- orthorhombic RuV₅ (#65), -0.75% biaxial strain in the (100) plane: HISS+SOC volume 12.8 Å³/atom
- orthorhombic InSe₂Y (#38): HSE06 volume 24.1 Å³/atom
- trigonal Hg₂MgTe₈Zn₅ (#156): r2SCAN volume 30.9 Å³/atom
- CuAl2-type Ta2Ni (I4/mcm): MS-PBEl volume 15.3 Å³/atom; vs experiment: volume = 15.69 Å³/atom (diffraction)